Calculated properties

Task: estimate the RPBE result for TiTaWAl₉ (Fmm2, orthorhombic).
Answer: electronic density of states near the Fermi level (within about 0.4 eV) 0.256 states/eV per atom

Q: What does RPBE give for ordered GaSb₀.₇₅As₀.₂₅ (R3m, rhombohedral) (remark: doubtful)?
A: The electronic density of states near the Fermi level (within about 0.2 eV) is 0.026 states/eV per atom.

Task: estimate the GGA-PBE result for ordered Al₀.₅In₀.₅GaO₃ (P3̄m1, trigonal).
Answer: calculated electronic band gap 2.2 eV

Task: estimate the DFT-LDA result for AgCu₂Sb (F4̄3m, cubic).
Answer: electronic density of states near the Fermi level (within about 0.2 eV) 0.334 states/eV per atom and mean Fermi speed 6.325 10⁵ m/s

Task: estimate the r2SCAN meta-GGA result for NbW₂Mo₂ (Cm, monoclinic) (+3.6% biaxial strain in the (001) plane).
Answer: lattice constant a 13.60 angstrom, lattice constant b 4.670 angstrom, lattice constant c 2.682 angstrom, crystal density 12.86 g cm⁻³, ⟨dNN⟩ 2.682 angstrom and minimum first-shell coordination distance d_min of Nb 2.682 angstrom

Task: estimate the GGA-PBE result for ε-iron monosilicide (P2₁3, cubic) (+0.8% uniaxial strain along [001]).
Answer: crystal density 6.311 g cm⁻³, ⟨dNN⟩ 2.279 angstrom, minimum first-shell coordination distance d_min of Fe 2.279 angstrom, maximum first-shell bond length around iron 2.738 angstrom and average transverse strain -0.206 %
In the lab, unstrained FeSi (P213) shows a density of 6.1 g/cm³ (300 K).

Task: estimate the GGA-PBE result for LiMgGa2Ge2 (P3m1).
Answer: electronic density of states near the Fermi level (within about 0.2 eV) 0.294 states/eV per atom

Q: What does WC give for ordered MgSe₀.₂₅Te₀.₇₅ (P3m1, trigonal) (-1.5% biaxial strain in the (0001) plane, other dimensions held)?
A: The calculated electronic band gap is 2.0 eV.

Task: estimate the PET-OMat-S (machine-learned potential) result for Zn2SeS (P3m1) (-1% uniaxial strain along [11-20]).
Answer: V/N 22 Å³ per atom

Task: estimate the PBEsol+D3(BJ) result for ordered Ga₀.₅Al₀.₅N (P3m1, trigonal) (+2% biaxial strain in the (0001) plane).
Answer: calculated min. direct gap 2.436 eV

Task: estimate the GGA-PBEsol result for ordered Hf₀.₅Zr₀.₅Ge₀.₅Si₀.₅O₄ (I4̄, tetragonal) (-2.4% uniaxial strain along [001], other dimensions held).
Answer: calculated electronic band gap 4.4 eV

Q: What does GGA-PBE give for K2RuCl3Br3 (R3m) (+3% biaxial strain in the (0001) plane)?
A: The lattice constant a is 7.487 angstrom, the lattice constant c is 17.28 angstrom, the crystal density is 3.120 g cm⁻³, the ⟨dNN⟩ is 2.664 angstrom, the minimum first-shell coordination distance d_min of K is 3.483 angstrom and the maximum first-shell bond length around potassium is 3.751 angstrom.

Q: What does AM05 give for bismuth scandate (R3m, rhombohedral) (remark: doubtful: it includes the strain energy of another functional's geometry)?
A: The heat of formation is -2.3 eV per atom.

Q: What does RPBE give for SrTiO3 (Imma) (-1.5% uniaxial strain along [100])?
A: The V/N is 12 Å³ per atom.
In experiments on unstrained SrTiO3 (Pm-3m), the volume is 11.91 Å³/atom (diffraction).

Task: estimate the MACE-MPA-0 (machine-learned potential) result for Sn₃CO₈ (P3m1, trigonal).
Answer: V/N 23 Å³ per atom

Q: What does GFN1-xTB (tight binding) give for ordered Ge₀.₃Si₀.₇ (Imm2, orthorhombic) (+3% biaxial strain in the (001) plane)?
A: The calculated min. direct gap is 0.396 eV.

Task: estimate the GGA-PBE result for ordered Mg₀.₆₂₅Hg₀.₃₇₅S₀.₅Se₀.₅ (R3m, rhombohedral) (+3% biaxial strain in the (0001) plane, other dimensions held) (remark: doubtful: the gap is so narrow that the bands may be crossed or inverted).
Answer: calculated min. direct gap 0.080 eV

Q: What does MS2 give for alpha-Ti (P63/mmc)?
A: The V/N is 17 Å³ per atom.
In the lab, Ti (P63/mmc) shows a volume of 17.66 Å³/atom (diffraction).

Task: estimate the PET-OMAD-S (machine-learned potential) result for Pb₄MgSe₃Te₂ (R3m, rhombohedral).
Answer: V/N 29 Å³ per atom

Q: What does vdW-DF-C09 give for V2CN (P4/mmm)?
A: The heat of formation is -1.0 eV per atom.

Task: estimate the rVV10 result for beta′-AgZn (Pm-3m).
Answer: V/N 16 Å³ per atom
In experiments on AgZn (Pm-3m), the volume is 15.72 Å³/atom (diffraction).

Q: What does RPBE give for CdHg2Se3 (Imm2)?
A: The heat of formation is -0.5 eV per atom.

Q: What does GGA-PBEsol give for manganese dichloride (C2/m, monoclinic) (-3% biaxial strain in the (001) plane)?
A: The highest spin moment of any atom is 4.276 Bohr magnetons.

Task: estimate the PET-OMAD-S+D3(BJ) (machine-learned potential) result for lithium bromide (P6₃/mmc, hexagonal) (-2% biaxial strain in the (10-10) plane).
Answer: total energy per atom referenced to zero strain 3.194 meV atom⁻¹ and average in-plane stress (tensile positive) -1.460 GPa

Q: What does r2SCAN meta-GGA give for Fe3GaBi (R-3m)?
A: The magnetic moment is 1.4 μ_B/atom.

Q: What does rev-vdW-DF2 give for TiMo₂ReTe₈ (P6̄m2, hexagonal)?
A: The V/N is 26 Å³ per atom.

Task: estimate the GGA-PBE result for PtPd₂Ni₃Si₃ (Pm, monoclinic) (+1% biaxial strain in the (001) plane).
Answer: V/N 13 Å³ per atom

Q: What does PBE+D3(BJ) give for TaWS₂Se₂ (P6̄m2, hexagonal)?
A: The V/N is 19 Å³ per atom.

Task: estimate the HSE06 hybrid DFT result for YSc₂In₂N₅ (Amm2, orthorhombic).
Answer: calculated electronic band gap 1.7 eV

Task: estimate the DFT-LDA result for ordered BaHf₀.₅Ti₀.₅O₃ (P4/mmm, tetragonal) (remark: doubtful: the cells may differ in a second way, such as a distortion that only some of them made, so their differences needn't come from the stated change).
Answer: crystal density 7.524 g cm⁻³ and ⟨dNN⟩ 2.159 angstrom

Task: estimate the PBE+D3(BJ) result for Bi2O2BrI (P4mm).
Answer: lowest Γ-point phonon frequency excluding acoustic modes (imaginary reported as negative) 55.45 cm-1, orientationally averaged electronic relative permittivity εr,∞ 7.303, directionally averaged long-wavelength refractive index 2.702 and birefringence (ne − no) -0.433

Task: estimate the SevenNet-l3i5 (machine-learned potential) result for Mg₃Zn₄O₇ (R3m, rhombohedral) (R3m order with 14% unlike pairs).
Answer: V/N 12 Å³ per atom